Simulation summary

Within r2SCAN, NaCl-type RaO is found to have an E_f of -2.53 eV atom⁻¹. In experiments on Sn2Pd (I41/acd), the formation enthalpy is -150 kJ/mol (at 300 K, by direct drop calorimetry). Within r2SCAN, alpha-Sn2Pd is found to have an E_f of -0.33 eV atom⁻¹. Bi2AuBa4 (R-3m) was studied in r2SCAN+rVV10, where its E_f equals -1.01 eV atom⁻¹. Within r2SCAN, CsP3O8 (P-3) is found to have an E_f of -2.25 eV atom⁻¹.